Compound	Space group	Method	Cell volume per atom [Å³/atom]	measured
Na3MoO3F3	R3	DFT (r2SCAN)	13.1	volume = 13.31 Å³/atom (diffraction)
PbAl(OH)2F3	P-1	r2SCAN+rVV10	10.8	volume = 11.03 Å³/atom (diffraction)
BaIn6	Cmmm	DFT (r2SCAN)	29.8	-
V2Hg3O8	P21/c	DFT (r2SCAN)	17.3	-
CaN2 (calcium diazenide)	Immm	DFT (r2SCAN)	13.8	-
ZnAsP	I212121	hybrid DFT (HSE06)	20.1	-
Rb2Na3C2N7	Fmmm	DFT (PBEsol)	14.9	-
Rh2Si	Fm-3m	DFT (r2SCAN)	14.4	-
Hg2MgF4	I4mm	r2SCAN+rVV10	18.0	-
NaAl(SO4)2 (sodium aluminum sulfate)	P-3	DFT (r2SCAN)	11.7	-
Ti4Mo3Zn	R-3m	DFT (r2SCAN)	15.9	-
AuZnAgI4	I-4	DFT (r2SCAN)	35.2	-
BiCs2Cl3F2	Cmcm	r2SCAN+rVV10	27.9	-
Al2CuCo	Fm-3m	DFT (r2SCAN)	12.2	-
IrSn4	Ccce	DFT (r2SCAN)	23.2	IrSn4 (I41/acd): volume = 22.66 Å³/atom (diffraction)
NbSbO4Cl2	Pm	r2SCAN+rVV10	18.0	-